Task: estimate the r2SCAN+rVV10 result for C15H15N3O5S (No. 2).
Answer: volume per atom 9.4 Å³ per atom

Task: estimate the r²SCAN result for Cr3GaC (No. 63).
Answer: volume per atom 11.8 Å³ per atom

Task: estimate the r²SCAN result for FrGa(SO4)2 (No. 147).
Answer: volume per atom 15.3 Å³ per atom

Task: estimate the r2SCAN+rVV10 result for Rb4Pa3PuS12 (No. 229).
Answer: volume per atom 28.4 Å³ per atom

Task: estimate the r²SCAN result for Co3Ir (No. 62).
Answer: volume per atom 11.8 Å³ per atom

Task: estimate the r²SCAN result for LaFe4Si (No. 65).
Answer: volume per atom 15.6 Å³ per atom

Q: What does r²SCAN give for Pb2OClF (Cmme)?
A: The volume per atom is 21.0 Å³ per atom.
Experimentally, Pb2OClF (Cmme) has a volume of 20.66 Å³/atom (diffraction).

Task: estimate the r²SCAN result for Ag7Au2In2 (No. 12).
Answer: volume per atom 19.0 Å³ per atom

Task: estimate the r2SCAN+rVV10 result for ZrSnSe4 (No. 44).
Answer: volume per atom 26.5 Å³ per atom

Task: estimate the r²SCAN result for Y2CuSi2 (No. 12).
Answer: volume per atom 19.4 Å³ per atom

Task: estimate the r²SCAN result for RbIF6 (No. 148).
Answer: volume per atom 16.9 Å³ per atom

Q: What does r²SCAN give for Y4Ir2Ag (No. 166)?
A: The volume per atom is 23.4 Å³ per atom.

Task: estimate the r2SCAN+rVV10 result for CuPt2Te4 (No. 65).
Answer: volume per atom 24.8 Å³ per atom

Q: What does r²SCAN give for CuGeSbO5 (C2/c)?
A: The volume per atom is 11.9 Å³ per atom.

Task: estimate the r²SCAN result for BaCaAu2Ge2 (No. 164).
Answer: volume per atom 24.2 Å³ per atom

Q: What does r2SCAN+U give for Na2VF5 (No. 15)?
A: The volume per atom is 13.2 Å³ per atom.

Q: What does r²SCAN give for Fr2Rh3O4 (No. 69)?
A: The volume per atom is 22.1 Å³ per atom.

Q: What does r²SCAN give for Sc6As3SeS2 (C2/m)?
A: The volume per atom is 19.6 Å³ per atom.

Task: estimate the r²SCAN result for Na2Al2SiS6 (No. 9).
Answer: volume per atom 23.0 Å³ per atom

Task: estimate the r²SCAN result for Ni12AgSb3 (No. 123).
Answer: volume per atom 12.5 Å³ per atom

Task: estimate the r2SCAN+U+rVV10 result for Cs2WBr4F2 (No. 12).
Answer: volume per atom 29.8 Å³ per atom

Q: What does r2SCAN+rVV10 give for RbEu2I5 (No. 14)?
A: The volume per atom is 39.2 Å³ per atom.

Q: What does r2SCAN+rVV10 give for YMgTe2 (Amm2)?
A: The volume per atom is 28.6 Å³ per atom.

Task: estimate the r2SCAN+rVV10 result for C11H11N5O4 (P-1).
Answer: volume per atom 9.2 Å³ per atom

Q: What does r²SCAN give for Ca2PdScO6 (P21/c)?
A: The volume per atom is 11.8 Å³ per atom.

Q: What does r²SCAN give for Sr2MgCu6Zn (No. 12)?
A: The volume per atom is 19.8 Å³ per atom.

Q: What does r2SCAN+rVV10 give for K2TlBi (No. 57)?
A: The volume per atom is 37.5 Å³ per atom.

Task: estimate the r²SCAN result for Ca3Ag2Au2 (No. 65).
Answer: volume per atom 24.4 Å³ per atom

Task: estimate the r²SCAN result for TaV5W4 (No. 123).
Answer: volume per atom 14.7 Å³ per atom

Task: estimate the r2SCAN+rVV10 result for Cs2BeBr4 (No. 11).
Answer: volume per atom 35.4 Å³ per atom

Task: estimate the r²SCAN result for Cu2AlSnSe4 (No. 121).
Answer: volume per atom 23.8 Å³ per atom

Q: What does r2SCAN+rVV10 give for BeSe2O5 (No. 2)?
A: The volume per atom is 13.6 Å³ per atom.